First-principles data

Calculations on Ba₃NiNb₂O₉ [P-3m1] (uniaxial [11-20] strain of -1.5%) with CHGNet 0.3.0 (machine-learned potential) yield a volume of 14.1 Å³/atom. With MACE-MPA-0 (machine-learned potential), we obtain for AlBiS [Cmc2₁] (biaxial ε_∥ = -2%, (001) plane) a volume of 27.2 Å³/atom. Experiment gives unstrained SrZrO3 (Pnma) a volume of 13.79 Å³/atom (diffraction). With PET-OMat-S (machine-learned potential), we obtain for SrZrO3 [Pnma] (+2% biaxial strain in the (100) plane) a volume of 14.5 Å³/atom. Experiment gives unstrained NaNbS2 (P63/mmc) a volume of 17.81 Å³/atom (diffraction). With r2SCAN+D3(BJ), we obtain for NaNbS₂ [P-6m2] (biaxial ε_∥ = -2%, (0001) plane) a volume of 17.1 Å³/atom. With PET-MAD-S 1.6 (machine-learned potential), we obtain for La₂Cu₆Ga [P-3m1] a volume of 17.1 Å³/atom. With PET-MAD-S 1.6 (machine-learned potential), we obtain for TiNi₂Pt [P4/mmm] (biaxial ε_∥ = -3%, (001) plane) a volume of 12.3 Å³/atom. With GGA-PBEsol, we obtain for Cu₈Ge [I4/mmm] (biaxial ε_∥ = -0.5%, (001) plane) a volume of 11.8 Å³/atom. With GGA-PBEsol, we obtain for Sc5GeSeS4 [C2/m] a volume of 19.5 Å³/atom. With MACE-MPA-0 (machine-learned potential), we obtain for Ti₁₂CO₃N₂ [Cmm2] (at 10 GPa) a volume of 11.9 Å³/atom. Calculations on Ba2NiP2 [I4/mmm] with r²SCAN yield a volume of 31.9 Å³/atom. With r²SCAN, we obtain for Zn3STe2 [P1] a volume of 23.1 Å³/atom. Calculations on IrCo4 [C2/m] (-2.4% uniaxial strain along [100]) with PET-OMat-S (machine-learned potential) yield a volume of 11.6 Å³/atom. Calculations on CaSeF [C2/m] with HSEsol+SOC yield a volume of 20.8 Å³/atom. With PET-MAD-S 1.6 (machine-learned potential), we obtain for Sr₂PdGa₃ [P-6m2] a volume of 25.1 Å³/atom. Calculations on Y₂Ni₃AlGe₄ [P-4m2] with GGA-PBEsol yield a volume of 16.0 Å³/atom. With HSE06+D3, we obtain for C₄H₂₀B₄Cl₂N₂O₆ [P-1] (uniaxial [010] strain of +2.4%) a volume of 9.5 Å³/atom. Experimentally, SnO2 (P42/mnm) has a volume of 11.97 Å³/atom (diffraction). With HSE, we obtain for pyrite-type SnO₂ [Pa-3] a volume of 11.0 Å³/atom. Calculations on Ag₂InBiI₆ [R3] with r²SCAN yield a volume of 41.4 Å³/atom. Calculations on BaNa2GeSSe3 [Cmm2] with HSE yield a volume of 27.3 Å³/atom. Calculations on W₃MoS₈ [Imm2] (at 8 GPa) with MACE-MPA-0+D3(BJ) (machine-learned potential) yield a volume of 16.3 Å³/atom. Calculations on BaCa₃Se₄ [P4/mmm] with r²SCAN yield a volume of 29.3 Å³/atom. Calculations on Nb3VCr2Co2 [Fmm2] with r²SCAN yield a volume of 13.8 Å³/atom. Calculations on Mg₃ZnPb₂S₄Se₂ [P1] (biaxial ε_∥ = +1.5%, (001) plane) with HSE yield a volume of 26.8 Å³/atom. Calculations on WCu₃ [I4/mmm] with BEEF-vdW yield a volume of 13.2 Å³/atom. With PBEsol+D3, we obtain for BaCaNH [P6₃mc] a volume of 18.6 Å³/atom. Calculations on Cs₃TaSe₄ [I-42m] with HSE yield a volume of 51.3 Å³/atom. With r²SCAN, we obtain for Ti5W [Amm2] a volume of 16.9 Å³/atom. With PET-OMat-S (machine-learned potential), we obtain for WMo₂Ni [R-3m] a volume of 15.0 Å³/atom. With GGA-PBEsol, we obtain for Co₃Ni [P-6m2] a volume of 10.3 Å³/atom. With r²SCAN, we obtain for GdTlSe₂ [R-3m] a volume of 29.7 Å³/atom. Calculations on Sc₂PtCoGa₄ [Amm2] with SG4 yield a volume of 15.9 Å³/atom. With r2SCAN+D3(BJ), we obtain for C₂H₆Hg [P2₁/c] a volume of 10.6 Å³/atom.